Calculated properties

Formula; Symmetry; Case; Theory; Remark; Result; experiment
hexagonal Al1 Ga1 N2 Ti4; P-6m2, hexagonal; -; PET-OMAD-S (machine-learned potential); -; heat of formation -1.33 eV atom⁻¹; -
CdSn4Se5; I4; neutral Se vacancy (next to 1 Cd and 5 Sn), 30-atom cell; DFT-PBEsol; -; "average outward relaxation of the first-neighbor shell around the defect -0.282 Å; largest displacement magnitude among host-lattice atoms 1.644 Å"; -
As1 Sc2 Se1; -; slab model of the (11-20) surface, approximately 10 Å thick, {110} in cubic notation, with samarium replacing the outermost scandium; DFT-PBEsol; -; vacuum work function 2.58 eV; -
Cu2AlGaBr8; C2; -; DFT-PBEsol; -; volume 28.8 Å³ per atom; -
SrTa2O6; Pnma; -; DFT-HSE06; -; "calculated maximum bandgap in the neighbourhood of the Fermi energy 4.816 eV; calculated HOMO-LUMO gap 4.816 eV"; band gap = 4.4 eV (powder, diffuse-reflection absorption spectroscopy)
(100) tetragonal Co1 Ga1 Mn1 surface; I4mm, tetragonal; d_slab = 7.4 Å; HSE12; -; total magnetic moment per atom 1.89 μB/atom; -
Sr3NiAl3Ge2; P31m; neutral Ge vacancy, 27-atom cell, from the pure elements; rev-vdW-DF2; -; defect formation enthalpy ΔHf 0.83 eV; -
tetragonal Al3 Mo5; I4/mcm, tetragonal; -; DFT-r2SCAN; -; volume 15.3 Å³ per atom; -
tetragonal Ba1 Ge3 Zn1; I4mm, tetragonal; -; PET-OMat-S (machine-learned potential); -; min. optical phonon freq. at Γ (imag. as negative) 79.53 cm-1; -
trigonal Mo2 S8 Ti1 W1; P3m1, trigonal; neutral S monovacancy (site 7 of 8), 36 atoms per supercell, pure elements as reference; DFT-r2SCAN; doubtful: it includes the strain energy of another functional's geometry; defect formation enthalpy ΔHf 3.11 eV; -
LiTaRuSi; F-43m; -; vdW-DF-cx; doubtful: it includes the strain energy of another functional's geometry; heat of formation -0.47 eV atom⁻¹; -
cubic ordered Mo3Sb0.5As0.5; Pm-3, cubic; -; rSCAN; -; calculated Eg 0.00 eV; -
(001) monoclinic I1 Na1 O4 surface; C2/c, monoclinic; d_slab = 5.9 Å; DFT-HSE06; -; ionisation energy 9.57 eV; -
tetragonal Al1 Ni1 Ta4; P4/mcc, tetragonal; Ge replacing Al, 1 of 4 replaced; DFT-PBEsol; -; substitution energy -1.00 eV; -
monoclinic Hf1 Sn1 W2; P21/m, monoclinic; -; DFT-PBEsol; -; calculated Eg 0.00 eV; -
trigonal Co2 Ir1 Ti3; P-3m1, trigonal; Mn replacing Co (site 2 of 3), 1 of 12 replaced; DFT-r2SCAN; -; substitution energy 0.29 eV; -
hexagonal Sc5 Si3; P63/mcm, hexagonal; Bi replacing Sc (8-fold site), 5% Bi substitution; DFT-PBEsol; -; N(E) within ~0.4 eV of EF 0.703 states/eV per atom; -
orthorhombic Pd2 Pt1 W1; Fmmm, orthorhombic; -; EAM (force field); -; volume 15.8 Å³ per atom; -
cubic O6 Pt1 Ra2 Sc1; Fm-3m, cubic; neutral Pt monovacancy, 40-site supercell; DFT-r2SCAN; -; N(E) within ~0.4 eV of EF 0.689 states/eV per atom; -
cinnabar-type HgSe; -; Sn replacing Hg, 1 of 12 replaced; DFT-HSE06; doubtful: it includes the strain energy of another functional's geometry; substitution energy 0.25 eV; -
tetragonal Se3 Y4 Zn1; I4/mmm, tetragonal; neutral Zn monovacancy, 32-site supercell; SCAN+rVV10; -; N(E) within ~0.4 eV of EF 0.445 states/eV per atom; -
monoclinic Ga1 In1 Se3; Cc, monoclinic; neutral Se monovacancy (next to 1 Ga and 1 In), 30-site supercell; DFT-HSE06; -; "calculated maximum bandgap in the neighbourhood of the Fermi energy 2.139 eV; calculated HOMO-LUMO gap 2.139 eV"; -
Mg3MoN4; Pmn21; -; RS-DDH; -; "calculated maximum bandgap in the neighbourhood of the Fermi energy 4.573 eV; calculated HOMO-LUMO gap 4.573 eV"; -
triclinic Al2 Cu8 Ga1; P-1, triclinic; -; vdW-DF3-opt2; doubtful: it includes the strain energy of another functional's geometry; heat of formation -0.14 eV atom⁻¹; -
(010) monoclinic C1 F1 Sr1 surface; C2/m, monoclinic; d_slab = 8.1 Å; HSEsol; -; ionisation energy 5.52 eV; -
MgLu2TiO6; R-3; (11-20) surface, 10.9 Å film; HISS; -; ionisation energy 7.67 eV; -
tetragonal Cu1 Pt2 Zn1; P4/mmm, tetragonal; Li replacing Cu, 1 of 8 replaced; DFT-r2SCAN; -; N(E) within ~0.4 eV of EF 0.470 states/eV per atom; -
L12 FePd3; -; Be replacing Pd, 1 of 24 replaced; DFT-HSE06; -; "N(E) within ~0.4 eV of EF 0.333 states/eV per atom; electron spin polarization in an energy window around EF -21.03 %; cell spin magnetic moment 36.19 μB; maximum spin magnetic moment on a single atom 3.877 μB"; -
HfWTi2O8; Cmmm; (100) surface, 9.9 Å film; MS-B86bl; doubtful: the cells may differ in a second way, such as a distortion that only some of them made, so their differences needn't come from the stated change; vacuum work function 4.04 eV; -
tetragonal Co1 Nb4 P1; P4/mcc, tetragonal; -; DFT-r2SCAN; -; N(E) within ~0.4 eV of EF 0.819 states/eV per atom; -
rhombohedral Cr1 Mn3 Ta2; R-3m, rhombohedral; -; r2SCAN+rVV10; doubtful; "N(E) within ~0.4 eV of EF 0.748 states/eV per atom; electron spin polarization in an energy window around EF 24.89 %; maximum spin magnetic moment on a single atom 2.275 μB"; -
triclinic Al5 As4 Ga3 P4; P1, triclinic; -; DFT-PBEsol; -; "N(E) within ~0.4 eV of EF 0.315 states/eV per atom; highest phonon frequency at q = 0 for the cell used in the calculation 347.3 cm-1; mixing enthalpy with respect to C2/m Al2PAs and C2/m Ga2PAs 17.45 meV atom⁻¹"; -